DFT results

[rev-vdW-DF2] Hf2ZrSe6 (space group C2/m), 2D form, thickness of 2 layers: electron affinity = 5.33 eV
[revTPSS] (0001) SrCd2As2 surface (space group P-3m1), 14.7 Å thick film: electron affinity = 3.64 eV
[DFT-PBEsol] (11-20) ordered Sc0.5Ga0.5N surface (space group P3m1), 6.7 Å thick film: electron affinity = 2.47 eV
[DFT-HSE06] (111) diamond-cubic germanium surface (space group Fd-3m), 10.0 Å thick hydrogen-passivated film: electron affinity = 3.86 eV
[DFT (LDA)] orthorhombic germanium monosulfide (space group Pnma), 2D form, thickness of 2 layers: electron affinity = 3.62 eV [observed: GeS (Pnma): electron affinity 4.11 eV (photoemission ionisation energy minus band gap)]
[HSE03] W3MoS6Se2 (space group Cm), sheet, 1 layer (remark: doubtful): electron affinity = 3.95 eV
[r2SCAN+rVV10] 4H-cadmium(II) iodide, 2D form, 1-layer-thick film: electron affinity = 3.75 eV
[BLYP+D3(BJ)] (100) GaAl2P3 surface (space group Imm2), 3.9 Å thick film: electron affinity = 3.23 eV